First-principles data

compound & symmetry & experimental value & functional & V/N [Å³/atom] \\
\hline
Ta3MoS6 & P63/mcm & - & r²SCAN+rVV10 & 17.6 \\
Pt2Nb11N10 & #160 & - & r²SCAN & 11.6 \\
LiGdHg10Se4S8 & #1 & - & r²SCAN+rVV10 & 26.5 \\
LaO(NO3) & Amm2 & - & r²SCAN & 13.2 \\
La3ThNb8Al16 & #123 & - & r²SCAN & 19.4 \\
Be4HfN4 & #160 & - & r²SCAN & 8.5 \\
Hf4ZnC3Bi & #11 & - & r²SCAN & 16.0 \\
SrZr2RuSb & #129 & - & r²SCAN & 25.0 \\
IrBe2Al & #225 & - & r²SCAN & 11.0 \\
TlTa6W2Si8N20 & #187 & - & GGA-PBEsol & 12.1 \\
Cs2Zn3Se4 & #72 & - & r²SCAN+rVV10 & 28.1 \\
PrErS3 & P21/m & - & r²SCAN & 23.2 \\
Ba10Th5Ta8W2N30 & #87 & - & r²SCAN & 16.1 \\
TlBa22BiTh8S56 & Cm & - & r²SCAN+rVV10 & 28.1 \\
Ga2MoO6 & #60 & - & r²SCAN+rVV10 & 10.1 \\
Sr3SiO5 & P4/ncc & volume = 14.44 Å³/atom (diffraction) & GGA-PBEsol & 14.3 \\